At the GGA-PBEsol level, LaH2F in P6/mmm (+2% uniaxial strain along [11-20]) shows a volume of 17 Å³ per atom.
According to r²SCAN, cubic Pt3La3As4 in I-43d, No. 220 has a volume of 23 Å³ per atom.
According to PW91, monoclinic Mo5Ta in P2/m, No. 10 has a volume of 16 Å³ per atom.
At the AM05 level, B2 caesium bromide shows a volume of 41 Å³ per atom.
According to LDA, rhombohedral Si2CGe in R3m, No. 160 (under biaxial strain of +0.5% in the (0001) plane) has a volume of 15 Å³ per atom.
At the GGA-PBE level, rhombohedral Zn3Mg2O5 in R3m, No. 160 shows a volume of 12 Å³ per atom.
According to EAM (force field), Ni2Cu3 in C2/m has a volume of 12 Å³ per atom.
According to GGA-PBEsol, MoCrSi2S2 in P2/m (remark: not the ground state) has a volume of 16 Å³ per atom.
At the GGA-PBE level, IrNi3Ge2Si2 in Pm (+1% biaxial strain in the (001) plane) shows a volume of 14 Å³ per atom.
At the GGA-PBE level, orthorhombic Sr2SeCl2 in Ibam, No. 72 shows a volume of 36 Å³ per atom.
According to rSCAN, orthorhombic TaTi in Cmmm, No. 65 (under biaxial strain of +3% in the (001) plane) has a volume of 18 Å³ per atom.
According to PET-MAD-S 1.6 (machine-learned potential), α-ditantalum carbide has a volume of 14 Å³ per atom. Measurements on Ta2C (P-3m1) find a volume of 13.77 Å³/atom (293 K, diffraction).
At the GGA-PBE level, monoclinic AlGa5N6 in Cm, No. 8 (under biaxial strain of -3% in the (001) plane) shows a volume of 11 Å³ per atom.
According to LDA, hexagonal GeSb2Te4 in R-3m has a volume of 30 Å³ per atom.
According to optB88-vdW, cubic palladium in Fm-3m, No. 225 has a volume of 15 Å³ per atom. Experimentally, it has a volume of 14.71 Å³/atom (diffraction).
According to MACE-MPA-0 (machine-learned potential), rhombohedral Zn3Mg4O7 in R-3m, No. 166 (+1.5% uniaxial deformation along [0001]) has a volume of 10 Å³ per atom.
According to PET-MAD-S 1.6 (machine-learned potential), orthorhombic hafnium dioxide in Pca21, No. 29 has a volume of 11 Å³ per atom. As measured, HfO2 (P21/c) has a volume of 11.53 Å³/atom (diffraction).
At the GGA-PBE level, tetragonal PdPtNb6 in P4/mmm, No. 123 shows a volume of 17 Å³ per atom.
At the PBE+D3(BJ) level, hexagonal zinc(II) sulfide in P63/mmc, No. 194 (relaxed from the NiAs structure type) shows a volume of 16 Å³ per atom. Measurements on ZnS (P63mc) find a volume of 19.81 Å³/atom (diffraction).
At the PET-OMAD-S (machine-learned potential) level, hexagonal ScTlS2 in P63/mmc, No. 194 shows a volume of 22 Å³ per atom.
According to PET-OMat-S (machine-learned potential), HfZrSi2O8 in I-4m2 (-3% biaxial strain in the (110) plane) has a volume of 11 Å³ per atom.
According to r²SCAN, orthorhombic FeMn5Si2 in Amm2, No. 38 has a volume of 13 Å³ per atom.
At the EAM (force field) level, orthorhombic MoW in Cmmm, No. 65 (under biaxial strain of +2% in the (001) plane) shows a volume of 16 Å³ per atom.
According to GGA-PBE, TaRuPtCo in Pmmm (at 7.5 GPa) has a volume of 14 Å³ per atom.